Simulation summary

crystal & symmetry & case & experiment & method & remark & result \\
\hline
θ-aluminum(III) oxide & - & (100)-oriented surface, thickness t = 22.9 Å & - & PBEsol & - & ionization potential 6.81 eV \\
MgTiO$_3$ (magnesium titanium trioxide) & - & thin film exposing the (0001) face, thickness ~9 Å, Sr replacing the outermost Mg atoms & - & PBEsol & - & mean distance to the nearest neighbour 1.939 Å; height between the outermost atoms 8.246 Å; distance from a replaced site to the nearest atom of the rest of the film 2.323 Å \\
NiSe (nickel monoselenide) & - & thin film exposing the (11$\bar{2}$0) face, thickness ~10 Å, S replacing the outermost Se atoms & - & PBE+D2 & - & computed band gap 0.00 eV \\
Pb$_2$TiNbO$_6$ & P4/mmm, #123 & - & - & PBEsol & - & lattice constant a 3.984 Å; lattice constant c 7.962 Å \\
Fe$_3$Sn & - & thin film exposing the (0001) face, thickness ~8 Å, Ga replacing the outermost Sn atoms & - & PBEsol & - & density of states within about 0.2 eV of the Fermi level 0.829 states/eV per atom; spin polarisation near the Fermi level -46.90 %; largest spin moment on one atom 2.468 μB \\
MoSSe & P6$_3$mc, #186 & two-dimensional crystal, 3-layer & - & HSE06@PBE & doubtful & electron affinity 3.24 eV \\
ordered In$_{0.5}$Al$_{0.5}$Sb & P3m1, #156 & - & - & MACE-MPA-0 (machine-learned potential) & - & volume 33.0 Å³ per atom \\
BAl$_3$P$_2$As$_2$ & P3m1, #156 & Pb$_{B}$ center, substitution level 1/4 & - & r2SCAN & - & lattice constant a 3.873 Å; lattice constant c 12.61 Å; mean distance from the doped site to its nearest neighbour 2.593 Å; change in volume per atom 5.229 % \\
K4ZnP2 & R-3m & (11-20) surface, 11.2 Å film & - & PBE & doubtful: it includes the strain energy of another functional's geometry & surface energy 0.38 J/m² \\
Bi$_2$As$_2$S$_3$Te$_3$ & - & two-dimensional crystal & - & HSE06 & - & computed band gap 0.92 eV \\
ordered Ge$_{0.2}$Si$_{0.8}$ & Cm, #8 & Al$_{Si}$ center (site 6 of 8), substitution level 1/24 & - & r2SCAN & - & lattice constant a 12.89 Å; lattice constant b 3.883 Å; lattice constant c 9.508 Å; mean distance from the doped site to its 4 nearest neighbours 2.437 Å; change in volume per atom 0.837 % \\
Hf$_2$ZrCN$_2$ & Imm2, #44 & neutral V$_{Hf}$ center (site 2 of 2), -1% biaxial epitaxial strain on (001) (ordered-phase indexing), 30-atom simulation cell & - & LDA & - & mean outward shift of the defect site's first shell of neighbours 0.109 Å; largest shift of a host atom 0.127 Å \\
SrCdGeTe$_4$ & - & thin film exposing the (100) face, slab thickness of about 13 Å, indexed in the ordered cell, Te atoms nearest the surface replaced with S & - & HSE06@PBE & - & electron affinity 4.38 eV \\
spinel CdIn2O4 & Fd-3m & - & - & HSE06@PBE & - & computed widest gap near the Fermi level 2.307 eV; computed gap between filled and empty levels 2.307 eV \\
Sn2Ge2Se5S3 & - & sheet & - & PBEsol & doubtful & electron affinity 5.65 eV \\
Sc$_4$ZrTi$_2$O$_{12}$ & R$\bar{3}$, #148 & - & - & optB88-vdW & doubtful: it includes the strain energy of another functional's geometry & energy of formation -3.66 eV per atom \\
ordered Mg$_2$Si$_{0.5}$Ge$_{0.5}$ & P4/mmm, #123 & neutral V$_{Ge}$ center, 24-atom simulation cell, with respect to the elemental phases & - & PBEsol+D3(BJ) & doubtful: it includes the strain energy of another functional's geometry & defect formation energy 2.61 eV \\
FeNiB$_2$ & Pmn2$_1$, #31 & (100)-oriented surface, thickness t = 9.2 Å & - & PBE & doubtful & density of states within about 0.2 eV of the Fermi level 0.416 states/eV per atom \\
ZrSi2-type hafnium disilicide & - & - & a = 3.677, b = 14.55, c = 3.649 Å (X-ray diffraction, on the paper's own axes) & PBEsol & - & lattice constant a 3.652 Å; lattice constant b 14.36 Å; lattice constant c 3.637 Å \\
2H-stannic sulfide & P$\bar{3}$m1, #164 & two-dimensional crystal, 2-layer & SnS2 (P-3m1): band gap 2.27 eV (monolayer) & HSE06@PBE & - & computed band gap 2.29 eV \\
WRuO$_4$ & P$\bar{4}$2$_1$m, #113 & P$_{O}$ center (next to 2 Ru and 1 W), substitution level 1/16 & - & r2SCAN & - & substitution energy 4.06 eV \\
ordered W$_{0.5}$Mo$_{0.5}$N & P3m1, #156 & neutral V$_{Mo}$ center, 36-atom simulation cell, with respect to the elemental phases & - & r2SCAN+SOC & doubtful: it includes the strain energy of another functional's geometry & defect formation energy 1.33 eV \\
NbMnP & Pnma, #62 & (010)-oriented surface, thickness t = 5.4 Å & - & PBEsol & - & net moment 0.61 μB per atom \\
AuCuAl$_4$ & Cccm, #66 & neutral Al$_{Cu}$ center, 36-atom host supercell & - & PBEsol & - & density of states within about 0.4 eV of the Fermi level 0.327 states/eV per atom \\